## AuAlSiO₄ (I4̄)
SevenNet-0+D3(BJ) (machine-learned potential) results
minimum optical phonon frequency ω_min at the Γ point (imaginary modes negative): -41.57 cm-1

## La₃YLu₂O₉ (P3m1), under uniaxial strain of +1.5% in the [0001] direction
PBE0 results
theoretical min. direct gap: 6.301 eV

## Li₂ZnSiS₄ (I4̄)
GGA-PBEsol results
theoretical min. direct gap: 3.331 eV

## Ba₂MgMoO₆ (P4/mmm), P4/mmm atomic arrangement with 67% mixed pairs
r²SCAN results
theoretical band gap: 1.12 eV
experiment: Ba2MgMoO6 (Fm-3m): band gap = 2.7 eV (powder, diffuse reflectance)

## Ir2Sn2SeS (Pc), -1.2% biaxial strain in the (010) plane
r2SCAN+rVV10+SOC results
mh* (harmonic average over directions): 0.294 mₑ

## layered lithium chromium oxide, under uniaxial strain of +1.6% in the [0001] direction
r²SCAN results
remark: not the ground state
average electron effective mass: 1.19 mₑ

## Ti₂GaC MAX phase, under uniaxial strain of +1.2% in the [0001] direction
r²SCAN results
density of states N(E) averaged over approximately EF ± 0.2 eV: 0.322 states/eV per atom
E_strain: 1.548 meV/atom
axial stress under uniaxial loading (tensile positive): 3.128 GPa

## La4Sc4Ge4CN (Cmmm)
r²SCAN results
density of states N(E) averaged over approximately EF ± 0.4 eV: 0.488 states/eV per atom

## CuTa2O6 (P42/mnm), -4.5% uniaxial strain along [110]
r²SCAN results
atomic volume: 11.2 Å³/atom

## Mn₂CoPt₂Cu₃ (Amm2)
PET-OMat-S (machine-learned potential) results
minimum optical phonon frequency ω_min at the Γ point (imaginary modes negative): 89.69 cm-1

## InGa₂Al₃N₆ (P3m1), biaxially strained by -1.5% in the (0001) plane
SevenNet-0 (machine-learned potential) results
atomic volume: 11.6 Å³/atom

## Pd5Ag (C2/m)
optB88-vdW results
atomic volume: 15.8 Å³/atom

## RuCo₂Ni (Cm), biaxially strained by +3% in the (010) plane
GGA-PBEsol results
magnetic moment per atom: 0.90 μ_B/atom

## Ba₂AgSbO₆ (I4/m), under uniaxial strain of -1.2% in the [001] direction
HLE17 results
remark: doubtful
average electron effective mass: 3.34 mₑ

## ordered Sn₁.₅Si₁.₅Pb (P3m1)
MACE-MPA-0 (machine-learned potential) results
remark: without LO-TO splitting
ω_max(Γ): 292 cm-1

## C32H30O8S2 (P-1), at 0.5 GPa
HSE06+D3(BJ) results
remark: doubtful: the result may have an error that comes from the set-up or the analysis
average electron effective mass: 3.81 mₑ